DFT results

As measured, TiO2 (P42/mnm) has a volume of 10.40 Å³/atom (diffraction).
Task: estimate the r²SCAN+U result for bronze-phase TiO₂.
Answer: volume 12 Å³ per atom

Q: What does r2SCAN give for NaLiNi2Ga3 (R3m)?
A: The volume is 15 Å³ per atom.

Q: What does r2SCAN give for Pt4Ga3Ge5 (P-43m)?
A: The volume is 18 Å³ per atom.

Q: What does r2SCAN give for HgIn₃Ge₃SbO₁₄ (R-3m, no. 166)?
A: The volume is 11 Å³ per atom.

Q: What does r2SCAN give for Zr₂TiO₆ (P4₂/mnm, no. 136)?
A: The volume is 12 Å³ per atom.

Task: estimate the r2SCAN result for Sr₂Ca₃LaCu₂Zn₄Si₆ (C2/m, no. 12).
Answer: volume 22 Å³ per atom

Q: What does HSEsol give for Mg₈Cd₈Sn₁₆P₃₁N (P1, no. 1)?
A: The volume is 24 Å³ per atom.

Task: estimate the r2SCAN result for ZrTaVIr3Sn2Bi (Cm).
Answer: volume 20 Å³ per atom